Calculated properties

At the r²SCAN level, La4F (space group P-43m) (nonmagnetic calculation) shows a V/N of 35.5 Å³ per atom. At the r²SCAN level, hafnium diselenide (HfSe2) (space group Fd-3m) shows a V/N of 26.0 Å³ per atom. According to r²SCAN, PdAl31O48 (space group R3) has a V/N of 8.6 Å³ per atom. According to r²SCAN, Er3Ni7Be2 (space group R-3m) has a V/N of 13.2 Å³ per atom. At the r²SCAN level, CsZn4As3 (space group P4/mmm) shows a V/N of 23.3 Å³ per atom. In experiments on it, the volume is 23.08 Å³/atom (200 K, diffraction). According to r²SCAN, LiRuSb (space group P4/nmm) has a V/N of 19.0 Å³ per atom. At the r²SCAN level, Sc3CrO6 (space group R-3) shows a V/N of 11.3 Å³ per atom. According to r²SCAN, La2NiAl6Si4 (space group R-3m) has a V/N of 20.1 Å³ per atom.